formula  space group  system  method  result  experiment
CrVSi₄  #123  -  r²SCAN  density 4.94 g/cm³; cohesive energy 4.80 eV/atom; states at Fermi level 0.319 per eV per atom  -
Zn₃CdO₄  #31  -  the Wannier-Mott model (on r2SCAN's masses and permittivity)  radius of the exciton by the Wannier-Mott model 23.8 Å; binding energy of the exciton by the Wannier-Mott model 0.061 eV  -
Al₄Ti₃Li  #123  -  r²SCAN  phonon-limited resistivity at 300 K along the best direction in r2SCAN 18.12 μΩ cm; ratio of the highest to the lowest resistivity by direction in r2SCAN 1.94; phonon-limited resistivity at 77 K by Ziman's formula in r2SCAN 2.34 μΩ cm; rise of the phonon-limited resistivity with temperature at 300 K in r2SCAN 0.392 % per K; Drude lifetime of the electrons at 300 K in r2SCAN 11.7 fs; plasma energy in r2SCAN 4.39 eV  -
tellurite (tellurium dioxide)  -  -  HSE06  electronic permittivity 3.97; lowest optical vibration at Γ 20 cm⁻¹; highest vibration at Γ, with the longitudinal shift 817 cm⁻¹  TeO2 (alpha, tetragonal paratellurite, P41212): electronic permittivity 5.38 (single crystal, along c, 300 K, FT-IR reflectance)
Li₂WO₆Te  #146  -  r²SCAN  formation energy -2.0 eV/atom  -
LuAl3C3  P63/mmc  -  HSE06  calculated least direct gap 2.01 eV  -
CaCoGeH  P4/nmm  -  r²SCAN  magnetic moment 0.0 μB/atom  -
CaCd2TeO6  P21/c  -  r²SCAN  electron effective mass 0.31 m_e  -
CuLiSe  #129  -  HSE06  calculated least direct gap 1.76 eV; density 5.18 g/cm³; energy above competing phases -19 meV/atom  -
AgHgCO₃F  #174  -  r²SCAN  density 6.54 g/cm³; cohesive energy 3.91 eV/atom  -
Co₄YB  #191  -  r²SCAN  formation energy -0.2 eV/atom  -
Zn₂Pt₂LaH  #139  -  r²SCAN  density 10.54 g/cm³; energy above competing phases 113 meV/atom; cohesive energy 4.12 eV/atom; states at Fermi level 0.33 per eV per atom  -
Mn₄Ca₂As₃P  #12  -  r2SCAN+rVV10  electron effective mass 1.27 m_e  -
SnIn₂Ca  #123  wavelength: 499, thickness: 10  r²SCAN  least plasma energy over polarisations 7.60 eV; ratio of the second-greatest to the greatest of the three principal plasma energies 0.94; reflectance at 499 nm 77 %; plasmonic quality −ε1/ε2 at 499 nm 1.40; lightness L* 91; redness a* 1  -
YbCa₄  #194  -  r2SCAN+rVV10  volume 41 Å³/atom  -
NiH (nickel hydride)  #225  -  PET-OMat, quasi-harmonic to first order (on a structure that the potential relaxed and DFT didn't)  mean linear thermal expansion at 300 K by a learned potential 18.4 10⁻⁶/K; mean Grüneisen parameter at 300 K by a learned potential 2.09; thermal expansion along a at 300 K by a learned potential 18.4 10⁻⁶/K; thermal expansion along b at 300 K by a learned potential 18.4 10⁻⁶/K; thermal expansion along c at 300 K by a learned potential 18.4 10⁻⁶/K  -
Ba2SrCrN3  P21/m  -  r2SCAN+rVV10, from the Fermi surface  mean plasma frequency 1.27 eV  -
cubic yttrium oxide  #206  -  r²SCAN  density 5.02 g/cm³; energy above competing phases -552 meV/atom; cohesive energy 7.22 eV/atom  density 5061 kg/m³ (single crystal, 300 K), cohesive energy 7.2726 eV per atom (cubic, 0 K)
CuKI₄  #8  -  r2SCAN+rVV10  density 4.41 g/cm³; energy above competing phases 129 meV/atom; cohesive energy 2.34 eV/atom; states at Fermi level 0.19 per eV per atom  -
OsGdH₈  #107  -  r²SCAN  volume 8 Å³/atom  -
ScLiS₂  #166  -  GW (G₀W₀@r2SCAN)  calculated band gap 3.1 eV  -
elpasolite CLLC  -  -  PBEsol  magnetic moment 0.0 μB/atom  -
Pa2SbP  R-3m  -  r²SCAN  calculated band gap 0.0 eV  -
LaHfP2  R-3m  -  PBEsol, quasi-harmonic to first order  mean linear thermal expansion at 300 K by PBEsol 7.9 10⁻⁶/K; mean linear thermal expansion from 300 to 1000 K by PBEsol 8.5 10⁻⁶/K; mean Grüneisen parameter at 300 K by PBEsol 1.45; thermal pressure coefficient at 300 K by PBEsol 2.59 MPa/K  -